Calculated properties

rhombohedral Cd5Hg3S7Se (space group R3m, #160), uniaxial strain ε = +3% along [0001] by LDA -> volume 25.0 A^3/atom
tetragonal NiCu2Zn (space group P4/mmm, #123) by PBEsol -> volume 11.5 A^3/atom; vs experimental value: volume = 12.01 Å³/atom (diffraction)
zinc-blende SnC (space group F-43m, #216) by PET-MAD-S 1.6 (machine-learned potential) -> volume 16.1 A^3/atom
Co4SiGe3 (space group R3), +3% biaxial strain in the (0001) plane by PBE -> volume 12.5 A^3/atom
Zr10AlGaSi6 (space group P-31m) by r2SCAN -> volume 18.5 A^3/atom
white tin (Sn) by r²SCAN+rVV10 -> volume 27.1 A^3/atom; vs experimental value: volume = 27.06 Å³/atom (298 K, diffraction)
monoclinic LuCN (space group C2/m, #12) by r2SCAN -> volume 13.1 A^3/atom
rhombohedral KCd4P3 (space group R-3m, #166), biaxially strained by +1.5% in the (0001) plane by PET-OMAD-S (machine-learned potential) -> volume 24.2 A^3/atom; vs experimental value: unstrained KCd4P3 (R-3m): volume = 24.20 Å³/atom (200 K, diffraction)
IrCo3GeSi3 (space group R3), at 5 GPa by PBE -> volume 11.7 A^3/atom
kyanite (Al2SiO5) (space group P-1, #2), uniaxial strain ε = -3% along [001] by rigid-ion Morse (force field) -> volume 9.0 A^3/atom; vs experimental value: unstrained Al2SiO5 (P-1): volume = 9.14 Å³/atom (diffraction)
orthorhombic VNiCu (space group Imm2, #44) by LDA -> volume 11.0 A^3/atom
WC-type NbN, biaxially strained by +0.5% in the (0001) plane by r2SCAN -> volume 10.9 A^3/atom; vs experimental value: unstrained NbN (P-6m2): volume = 10.44 Å³/atom (diffraction)
trigonal ordered Hg0.25Zn0.75S (space group P3m1, #156), biaxially strained by -1.5% in the (0001) plane by Stillinger-Weber (force field) -> volume 20.8 A^3/atom
cubic Co (space group I-43m, #217) by LDA -> volume 10.2 A^3/atom; vs experimental value: Co (Fm-3m): volume = 11.13 Å³/atom (291 K, diffraction)
trigonal Ge3N4 (space group P31c, #159), biaxially strained by +3% in the (0001) plane by LDA -> volume 12.8 A^3/atom
orthorhombic ordered Sn0.25Si0.75O2 (space group Cmmm, #65), uniaxial strain ε = +2.4% along [100] by rigid-ion Morse (force field) -> volume 9.3 A^3/atom
MnP-type PdSi (space group Pnma), +0.8% biaxial strain in the (010) plane by PBE -> volume 15.1 A^3/atom; vs experimental value: unstrained PdSi (Pnma): volume = 14.65 Å³/atom (diffraction)
In2AlSb3 (space group P3m1), +1% uniaxial strain along [11-20] by LAK -> volume 35.3 A^3/atom
monoclinic Si2GeO6 (space group C2, #5) by rigid-ion Morse (force field) -> volume 13.7 A^3/atom
trigonal Ti2VCu3 (space group P3m1, #156), at 15 GPa by PBEsol -> volume 12.2 A^3/atom
tetragonal Fe2PtPd (space group P4/mmm, #123), biaxially strained by -2% in the (100) plane by PBEsol -> volume 13.0 A^3/atom
Ga3AlP4 (space group P-4m2) by PBEsol+D3 -> volume 20.2 A^3/atom
monoclinic Co3Cu2 (space group C2/m, #12), biaxially strained by +1.6% in the (100) plane by PBEsol -> volume 11.0 A^3/atom
orthorhombic VHf2TaO8 (space group Cmm2, #35) by SevenNet-0 (machine-learned potential) -> volume 12.2 A^3/atom
tetragonal TiNbO4 (space group I-4m2, #119), uniaxial strain ε = +1.5% along [100] by PBE -> volume 12.6 A^3/atom
monoclinic Ru2CoNi (space group P2/m, #10) by PBEsol -> volume 12.3 A^3/atom
rhombohedral ordered Na0.8Li0.2F (space group R-3m, #166), uniaxial strain ε = +1% along [0001] by SevenNet-l3i5 (machine-learned potential) -> volume 12.1 A^3/atom
InGaAl2O6 (space group R3) by PBEsol -> volume 9.8 A^3/atom
SnWO5 (space group Cm) by PBEsol -> volume 12.7 A^3/atom
hexagonal W2CSi (space group P-6m2, #187) by PBEsol -> volume 12.4 A^3/atom
rhombohedral BiMn2SbO6 (space group R3, #146), biaxially strained by +0.75% in the (0001) plane by PBEsol -> volume 12.2 A^3/atom
Te (space group P3121) by LDA -> volume 31.0 A^3/atom; vs experimental value: volume = 33.94 Å³/atom (diffraction)